Simulation summary

When KMgAsO4·6H2O in Pmn21 is calculated with r2SCAN+rVV10, the magnitude of the Mg quadrupole coupling constant is 2.48 MHz, the maximum magnesium nuclear quadrupole resonance (NQR) frequency is 0.705 MHz, the EFG V_zz (As) is -1.48 ×10²¹ V/m², the η_Q(As) is 0.38, the magnitude of the As quadrupole coupling constant is 11.1 MHz and the maximum arsenic nuclear quadrupole resonance (NQR) frequency is 5.69 MHz.

We ran r²SCAN on strontium sulphate in Pnma, orthorhombic and found that its magnitude of the S quadrupole coupling constant is 2.57 MHz and its maximum sulfur nuclear quadrupole resonance (NQR) frequency is 1.47 MHz. Measurements on it find a quadrupole coupling of 1.31 MHz (for S, for ³³S, by solid-state NMR).